First-principles data

1. CoSe8V4 [C2/m, #12]: DFT-PBEsol net magnetization 0.09 Bohr magnetons per atom
2. AlO3Ti [Pnma, #62], biaxial ε∥ = +4.5%, (001) plane: BEEF-vdW net magnetization 0.20 Bohr magnetons per atom
3. Li3Na3NiO6Zn2 [P31m, #157]: DFT-HSE06 net magnetization 0.13 Bohr magnetons per atom
4. CrMoTi2 [P4/mmm, #123]: r2SCAN+rVV10 net magnetization 0.68 Bohr magnetons per atom
5. Fe3HfTa2 [P4/mmm, #123], at the lattice parameters of NbTa2Fe3: OFR2 net magnetization 0.32 Bohr magnetons per atom
6. Ca3Mn2N4 [C2/m, #12], ferromagnetic order: SOGGA net magnetization 0.11 Bohr magnetons per atom
7. Hf2Co6C [Fm-3m], spins ferromagnetic: DFT-PBEsol net magnetization 0.20 Bohr magnetons per atom
8. LaYMn4Si4 [Cmmm]: DFT-PBEsol net magnetization 0.67 Bohr magnetons per atom
9. Ru2Si2U [I4/mmm, #139]: DFT-r2SCAN (remark: not the ground state) net magnetization 0.46 Bohr magnetons per atom
10. Fe2InSe2 [I4/mmm, #139]: DFT-HSE06 net magnetization 1.37 Bohr magnetons per atom
11. ClPrTe [P4/nmm, #129]: TASK net magnetization 0.67 Bohr magnetons per atom
12. wolframite NiO4W, at 6 gigapascals: DFT-PBEsol net magnetization 0.33 Bohr magnetons per atom
13. AsTeU [P4/nmm, #129]: DFT-PBEsol net magnetization 0.75 Bohr magnetons per atom; vs measured: AsTeU (I4/mmm): saturation moment per atom 0.43 μB (magnetization)
14. AuCrS2 [P2/c, #13]: DFT-r2SCAN (remark: not the ground state) net magnetization 0.75 Bohr magnetons per atom
15. SnU [Pm-3m, #221]: PBEsol+SOC net magnetization 1.44 Bohr magnetons per atom
16. Ni5PdPt [Imm2, #44]: OFR2 net magnetization 0.59 Bohr magnetons per atom
17. Cr3Pd [Pm-3n, #223], at the lattice parameters of V3Pd: r2SCAN+SOC net magnetization 0.99 Bohr magnetons per atom
18. Co6IrPtSi4 [Pm, #6], biaxial ε∥ = +1%, (001) plane: mBEEF net magnetization 0.36 Bohr magnetons per atom
19. CrMoSi3C5 [R3m]: vdW-DF2 net magnetization 0.20 Bohr magnetons per atom
20. AlCoRu [Cmcm, #63]: DFT (LDA) net magnetization 0.56 Bohr magnetons per atom
21. L10 NiPt, biaxial ε∥ = +1.2%, (100) plane: DFT (LDA) net magnetization 0.00 Bohr magnetons per atom; vs measured: unstrained NiPt (disordered, Fm-3m): saturation moment per atom 0.25 μB (disordered, vibrating sample magnetometer)
22. Fe3Sn [P63/mmc, #194]: DFT-PBEsol net magnetization 1.63 Bohr magnetons per atom; vs measured: net moment 1.7 μB/atom (at 2 K, by SQUID magnetometry, on a single crystal)
23. S2Se2VZr [P-3m1, #164], ε_biax = +2% in the (0001) plane, all other strains zero: rev-vdW-DF2 net magnetization 0.17 Bohr magnetons per atom
24. GdAu2Si2 [P4/nmm]: HISS net magnetization 1.42 Bohr magnetons per atom
25. Co4Ni3Pd2Pt [P4mm, #99], at 20 gigapascals: DFT-PBEsol net magnetization 0.96 Bohr magnetons per atom
26. Fe2Ru4InGa [P4/mmm]: MGGAC net magnetization 0.89 Bohr magnetons per atom
27. Sr2IrO4 [I4/mmm]: BEEF-vdW net magnetization 0.08 Bohr magnetons per atom; vs measured: Sr2IrO4 (I41/acd): saturation moment per atom 0.0071 μB (polycrystal, 5 K, weak ferromagnet, value at 70 kOe, magnetometry)
28. Fe7Pb [I4/mmm, #139]: DFT-r2SCAN net magnetization 2.33 Bohr magnetons per atom
29. GaMn2Ta [P4/mmm, #123], biaxial ε∥ = +3.6%, (001) plane: PBEsol+SOC net magnetization 0.49 Bohr magnetons per atom
30. Co2Pd2Cu3 [Imm2], +2% uniaxial strain along [100]: DFT (LDA) net magnetization 0.56 Bohr magnetons per atom
31. MgMnGe [P4/nmm]: DFT-r2SCAN net magnetization 1.16 Bohr magnetons per atom
32. CoGeRh2 [I4/mmm, #139]: DFT (LDA) net magnetization 0.48 Bohr magnetons per atom